First-principles data

DFT-PBE predicts that MnInO3 [R3] (at 4 GPa) has a highest spin magnetic moment among all atomic sites of 4.237 Bohr magnetons. In experiments on MnInO3 (P63cm), the ordered moment is 3.25 μB (for Mn, at 1.5 K, by neutron diffraction, on a powder).